With HSE06 hybrid DFT, we obtain for substitutional B on the Ga site (site 2 of 7) in ordered Ga0.875Al0.125P [Cm, no. 8] (14.3% B-doped) a lattice parameter along the a axis of 12.68 Å, a unit-cell parameter b of 3.752 Å, a unit cell dimension c of 13.14 Å, a mean dopant-site bond length (CN = 4) of 2.133 Å and a relative change in volume per atom of -6.508 %. With r2SCAN meta-GGA, we obtain for ordered GeSe0.75Te0.25 [Pmn21, no. 31] a lattice parameter along the a axis of 11.52 Å, a unit-cell parameter b of 5.863 Å and a unit cell dimension c of 5.876 Å. Calculations on inverse perovskite Ba3SiO with HSE06 hybrid DFT yield a lattice parameter along the a axis of 7.628 Å, a unit-cell parameter b of 10.74 Å, a unit cell dimension c of 7.520 Å, a volumetric mass density of 4.917 g/cc, an avg. NN distance rNN of 2.851 Å and a minimum interatomic distance of 2.736 Å. As measured, Ba3SiO (Pnma) has a = 7.581, b = 10.706, c = 7.543 Å (orthorhombic inverse perovskite, ceramic, 300 K, powder XRD, on the paper's own axes). With r2SCAN meta-GGA, we obtain for ZrTa2C3 [I4/mmm, no. 139] a lattice parameter along the a axis of 3.214 Å, a unit cell dimension c of 13.60 Å, a volumetric mass density of 11.56 g/cc, an avg. NN distance rNN of 2.238 Å and a minimum interatomic distance of 2.222 Å. With r2SCAN meta-GGA, we obtain for Ag4CuIn3 [P3m1, no. 156] a lattice parameter along the a axis of 3.097 Å, a unit cell dimension c of 18.25 Å, a volumetric mass density of 9.194 g/cc, an avg. NN distance rNN of 2.844 Å and a minimum interatomic distance of 2.671 Å. With r2SCAN meta-GGA, we obtain for substitutional Nb on the La site in anti-ThCr2Si2-type La2BiO2 (sublattice concentration 1/10) a lattice parameter along the a axis of 4.055 Å, a unit cell dimension c of 13.66 Å, a mean dopant-site bond length (CN = 4) of 1.982 Å and a relative change in volume per atom of -5.047 %. With r2SCAN meta-GGA, we obtain for CaLaAg4Si4 [P4/mmm, no. 123] a lattice parameter along the a axis of 4.277 Å and a unit cell dimension c of 10.61 Å. With DFT (PBEsol), we obtain for substitutional P on the C site (site 2 of 2) in AgC2O2 [P21/c, no. 14] (6.25% P-doped) a lattice parameter along the a axis of 3.430 Å, a unit-cell parameter b of 8.091 Å, a unit cell dimension c of 9.819 Å, a mean separation between the doped site and its nearest neighbour (NN) of 1.557 Å and a relative change in volume per atom of 3.178 %. With r2SCAN meta-GGA, we obtain for Ba8Mg [I4/mmm, no. 139] a lattice parameter along the a axis of 14.55 Å, a unit cell dimension c of 5.005 Å, a volumetric mass density of 3.521 g/cc, an avg. NN distance rNN of 4.073 Å and a mean nearest-neighbour (NN) distance of barium for a coordination number of 14 of 4.553 Å. With r2SCAN meta-GGA, we obtain for substitutional Se on the Cl site in thorium nitride chloride [P4/nmm, no. 129] (sublattice concentration 1/16) a lattice parameter along the a axis of 4.083 Å, a unit cell dimension c of 7.034 Å, a mean dopant-site bond length (CN = 13) of 3.329 Å and a relative change in volume per atom of 0.093 %. With r2SCAN meta-GGA, we obtain for cadmium oxide [I4/m, no. 87] a lattice parameter along the a axis of 9.066 Å and a unit cell dimension c of 3.760 Å. With r2SCAN meta-GGA, we obtain for substitutional Zn on the Al site (12-fold site) in Y2PdCuAl4 [Amm2, no. 38] (sublattice concentration 1/16) a lattice parameter along the a axis of 6.827 Å, a unit-cell parameter b of 4.239 Å, a unit cell dimension c of 10.22 Å, a mean dopant-site bond length (CN = 12) of 2.963 Å and a relative change in volume per atom of -0.140 %. Calculations on NbMo [Fd-3m, no. 227] with r2SCAN meta-GGA yield a lattice parameter along the a axis of 6.433 Å, a volumetric mass density of 9.426 g/cc, an avg. NN distance rNN of 2.785 Å and a minimum interatomic distance of 2.785 Å. Calculations on Li2BaMnV2O8 [P-3] with r2SCAN meta-GGA yield a lattice parameter along the a axis of 5.254 Å and a unit cell dimension c of 7.236 Å. When it is measured, a = 5.289, c = 7.303 Å (293 K, diffraction). With r2SCAN meta-GGA, we obtain for Ti8Al3 [C2/m] a lattice parameter along the a axis of 9.375 Å, a unit-cell parameter b of 3.915 Å and a unit cell dimension c of 10.23 Å. Calculations on Hf5Ir3 [P63/mcm, no. 193] with r2SCAN meta-GGA yield a lattice parameter along the a axis of 7.938 Å and a unit cell dimension c of 5.511 Å. Calculations on In2Al3P2As3 [C2, no. 5] with HSE06 hybrid DFT yield a lattice parameter along the a axis of 12.82 Å, a unit-cell parameter b of 5.761 Å and a unit cell dimension c of 9.093 Å. With r2SCAN meta-GGA, we obtain for IrCuB [Fdd2, no. 43] a lattice parameter along the a axis of 8.680 Å, a unit-cell parameter b of 9.940 Å, a unit cell dimension c of 6.505 Å, a volumetric mass density of 12.62 g/cc, an avg. NN distance rNN of 2.104 Å and a minimum interatomic distance of 2.051 Å. In the lab, it shows a = 8.728, b = 9.963, c = 6.483 Å (diffraction, on the paper's own axes). With r2SCAN+D3(BJ), we obtain for substitutional Si on the Al site in AuAlS2 [Ibam, no. 72] (sublattice concentration 1/8) a lattice parameter along the a axis of 6.395 Å, a unit-cell parameter b of 8.911 Å, a unit cell dimension c of 5.946 Å, a mean dopant-site bond length (CN = 4) of 2.194 Å and a relative change in volume per atom of -0.238 %. With r2SCAN meta-GGA, we obtain for substitutional B on the Si site (site 3 of 4) in Ge5Si2 [Cm, no. 8] (sublattice concentration 1/12) a lattice parameter along the a axis of 6.815 Å, a unit-cell parameter b of 3.934 Å, a unit cell dimension c of 22.57 Å, a mean dopant-site bond length (CN = 4) of 2.131 Å and a relative change in volume per atom of -2.065 %. With r2SCAN meta-GGA, we obtain for substitutional Au on the Mg site in MgZr4Cu [P4/mmm, no. 123] (sublattice concentration 1/4) a lattice parameter along the a axis of 3.188 Å, a unit cell dimension c of 12.28 Å, a mean dopant-site bond length (CN = 12) of 3.159 Å and a relative change in volume per atom of -2.349 %. Calculations on substitutional Ag on the Pd site in Sc4PdNi3 [R-3m, no. 166] (sublattice concentration 1/4) with r2SCAN meta-GGA yield a lattice parameter along the a axis of 4.517 Å, a unit cell dimension c of 22.15 Å, a mean dopant-site bond length (CN = 14) of 2.995 Å and a relative change in volume per atom of 0.728 %. Calculations on Fe substituting for Ti in LiNbO3-type ZnTiO3 [R3c] (1 in 8) with r2SCAN meta-GGA yield a lattice parameter along the a axis of 5.085 Å, a unit cell dimension c of 13.71 Å, a mean dopant-site bond length (CN = 3) of 1.871 Å and a relative change in volume per atom of -0.661 %. With DFT (PBEsol), we obtain for DyFe4Cu3O12 [Im-3, no. 204] a lattice parameter along the a axis of 7.089 Å. When it is measured, a = 7.314 Å (300 K, diffraction). With r2SCAN meta-GGA, we obtain for CaRuGa2 [R-3m, no. 166] a lattice parameter along the a axis of 4.197 Å and a unit cell dimension c of 15.78 Å. Calculations on MgLaPt [P4/nmm, no. 129] with r2SCAN meta-GGA yield a lattice parameter along the a axis of 4.255 Å and a unit cell dimension c of 7.816 Å. With HSE06 hybrid DFT, we obtain for substitutional Na on the Li site in Li2NbVSe4 [P-6m2, no. 187] (sublattice concentration 1/8) a lattice parameter along the a axis of 3.446 Å, a unit cell dimension c of 13.65 Å, a mean dopant-site bond length (CN = 6) of 2.762 Å and a relative change in volume per atom of 1.959 %. Calculations on substitutional Se on the S site (next to 3 Ba, 2 Ca and 1 Sr) in Ba2SrCaS4 [P2/m, no. 10] (25% Se-doped) with HSE06 hybrid DFT yield a lattice parameter along the a axis of 7.593 Å, a unit-cell parameter b of 4.373 Å, a unit cell dimension c of 7.617 Å, a mean dopant-site bond length (CN = 6) of 3.138 Å and a relative change in volume per atom of 2.851 %. Calculations on Ga4SeS3 [P-6m2] with r2SCAN+D3(BJ) yield a lattice parameter along the a axis of 3.624 Å and a unit cell dimension c of 31.37 Å. Calculations on In substituting for Tl in TlSbP2S6 [P21] (1 in 4) with HSE06 hybrid DFT yield a lattice parameter along the a axis of 6.694 Å, a unit-cell parameter b of 8.032 Å, a unit cell dimension c of 9.800 Å, a mean dopant-site bond length (CN = 12) of 3.564 Å and a relative change in volume per atom of -0.461 %. Calculations on Sr substituting for Ca in CaRuZn [C2/m] (1 in 12) with r2SCAN meta-GGA yield a lattice parameter along the a axis of 9.259 Å, a unit-cell parameter b of 5.481 Å, a unit cell dimension c of 5.155 Å, a mean dopant-site bond length (CN = 16) of 3.210 Å and a relative change in volume per atom of 0.814 %. With r2SCAN meta-GGA, we obtain for Ba3Mg2As4 [C2/m, no. 12] a lattice parameter along the a axis of 17.20 Å, a unit-cell parameter b of 4.578 Å, a unit cell dimension c of 7.341 Å, a volumetric mass density of 4.722 g/cc, an avg. NN distance rNN of 2.860 Å and a conventional unit cell angle β of 112.3 deg.